DFT results

Within PET-OMat-S (machine-learned potential), Sr1 Zn5 (P6/mmm) is found to have a volume of 19 Å^3/atom. When Sr1 Zn5 (Pnma) is measured, the volume is 19.59 Å³/atom (diffraction).

Ga1 In1 N6 Sc4 (C2/m) was studied in r²SCAN, where its volume equals 11 Å^3/atom.

Cs1 In1 O8 W2 (P-3m1) was studied in BLYP, where its volume equals 23 Å^3/atom.

Within MACE-MPA-0 (machine-learned potential), Ag1 Au3 Ta4 Zr4 (I4mm) is found to have a volume of 19 Å^3/atom.

Ba2 Cu1 O6 Te1 (I4/mmm) was studied in HSE06, where its volume equals 14 Å^3/atom. In the lab, Ba2 Cu1 O6 Te1 (I4/m) shows a volume of 13.50 Å³/atom (diffraction).

Within r2SCAN+rVV10, Ge1 Si1 Sn2 (R3m) is found to have a volume of 28 Å^3/atom.

hexagonal FeGe (P6/mmm) was studied in MACE-MPA-0 (machine-learned potential), where its volume equals 14 Å^3/atom. In experiments on FeGe (P213), the volume is 12.89 Å³/atom (diffraction).

Y3AgZn2 (P4/mmm) was studied in HSE06, where its volume equals 23 Å^3/atom.